Simulation summary

1. Ag3PS4 (I-42m, no. 121): PET-OMat-S (machine-learned potential) volume 22.1 A^3/atom; vs experiment: Ag3PS4 (Pmn21): volume 21.32 Å³/atom (diffraction)
2. GaMo3C2 (P6_3/mmc, no. 194): PBEsol volume 12.2 A^3/atom
3. NbCrMo2N4 (P-3m1, no. 164): BLYP volume 10.3 A^3/atom
4. hexagonal LiO, +0.75% strain applied along the [1-100] axis: MACE-MPA-0 (machine-learned potential) volume 8.7 A^3/atom; vs experiment: unstrained LiO (P63/mmc): volume 8.47 Å³/atom (diffraction)
5. WMoO6 (Cmmm): PBEsol volume 15.0 A^3/atom
6. Ti2Te (P6_3/mmc, no. 194): TM volume 19.5 A^3/atom
7. C10H8BI2N2 (P-1, no. 2): r²SCAN+D3(BJ) volume 12.8 A^3/atom
8. Hf4BO3 (Pm-3m, no. 221): PBEsol volume 11.9 A^3/atom